Measurements on InP (F-43m) find a bulk modulus of 71 GPa (from measured elastic constants). At the SevenNet-l3i5 (machine-learned potential) level, indium(III) phosphide shows a compression modulus of 65 GPa. At the MACE-MPA-0 (machine-learned potential) level, tetragonal VTiHfN3 (I4mm) (-0.5% biaxial strain in the (001) plane) shows an atomic volume of 10.2 Å^3/atom. At the r²SCAN level, orthorhombic NbZrPbSnO6 (Imm2) (+1.5% uniaxial strain along [100]) shows an atomic volume of 14.2 Å^3/atom. At the GGA-PBEsol level, ZnIn2S4 (I-4) shows a Debye temperature (elastic) of 250.3 K. According to GGA-PBEsol, rhombohedral mercury titanate (R-3c) (+2% uniaxial strain along [1-100]) has an atomic volume of 11.4 Å^3/atom. According to GGA-PBEsol, Na3Ba3BiP2 (P-6) (+5.4% shear strain between [0001] and [11-20]) has a theoretical minimum vertical band gap of 0.488 eV. According to r²SCAN, orthorhombic CrCaNa2F7 (Ima2) has a largest single-site spin moment (m_max) of 2.870 μB. At the GGA-PBEsol level, monoclinic Ta2ScLaO8 (Cm) (+0.75% uniaxial strain along [001]) shows an atomic volume of 13.3 Å^3/atom. According to r²SCAN, trigonal Ga2PAs (P3m1) has a C33 of 169.5 GPa, a C44 of 46.71 GPa, a polycrystalline Poisson's ratio ν (Hill average) of 0.230, a Vickers hardness (empirical model) of 7.946 GPa, a longitudinal wave velocity of the polycrystalline aggregate of 5.622 km s⁻¹ and an aggregate shear-wave velocity VS of 3.330 km s⁻¹. At the PET-OMat-S (machine-learned potential) level, rhombohedral AlLuLa2O6 (R-3) (-1.5% biaxial strain in the (0001) plane) shows an atomic volume of 12.7 Å^3/atom. According to GGA-PBE, rhombohedral As2FeAlO6 (R3m) has a net magnetic moment μ of 0.50 μB per atom. According to GGA-PBE, Ga3SbS4 (I4/mmm) (-4.5% biaxial strain in the (001) plane) has an atomic volume of 19.2 Å^3/atom. At the GGA-PBEsol level, Cs2SrPbCl6 (P4/mmm) (remark: doubtful: it includes the strain energy of another functional's geometry) shows a formation energy of -1.94 eV atom⁻¹. According to GGA-PBE, tetragonal GaNiRuTi (P4mm) has an electronic DOS in a window of about ±0.2 eV centered on the Fermi energy of 0.388 states/eV per atom. According to PET-OMAD-S (machine-learned potential), rhombohedral caesium germanium bromide (-2% biaxial strain in the (0001) plane) has an atomic volume of 32.8 Å^3/atom. At the GW (G0W0@LDA) level, trigonal Al3P2As (P3m1) shows a theoretical minimum vertical band gap of 2.895 eV. In the lab, VO2 (P21/c) shows a density of 4.68 g/cm³. According to GGA-PBE, orthorhombic vanadium dioxide (Pnma) has a crystal density of 2.859 g/cm³, a mean nearest-neighbour (NN) spacing of 1.799 Å, an a-axis lattice constant of 5.929 Å, a b lattice parameter of 3.847 Å, a unit cell dimension c of 8.448 Å and a minimum distance from V to any other atom of 1.763 Å. According to r²SCAN, rhombohedral Ni3AsO4F3 (R3) has a largest single-site spin moment (m_max) of 1.710 μB. At the MS2 level, monoclinic SnPt2ZrS8 (P2) shows a theoretical minimum vertical band gap of 1.542 eV. At the GGA-PBEsol level, cubic PbCa3O (Pm-3m) (on the lattice of Ba3PbO) (remark: doubtful) shows a Voigt–Reuss–Hill shear modulus of 12.22 GPa, a Hill-averaged Young's modulus of 22.64 GPa, a C11 of 12.05 GPa, a C12 of 3.84 GPa, a C44 of 24.33 GPa and a polycrystalline Poisson's ratio ν (Hill average) of -0.074. According to GGA-PBE, rhombohedral Ga4InP3As2 (R3m) has an atomic volume of 23.1 Å^3/atom. At the PET-MAD-S 1.6+D3(BJ) (machine-learned potential) level, monoclinic YSc5N6 (C2/m) shows an atomic volume of 11.7 Å^3/atom. According to GGA-PBE, hexagonal AlZr2N (P6_3/mmc) (+1% biaxial strain in the (0001) plane) has an atomic volume of 16.7 Å^3/atom. At the DFT-LDA level, Nb6Zn7 (R-3m) (-1.5% biaxial strain in the (0001) plane) shows an atomic volume of 14.5 Å^3/atom.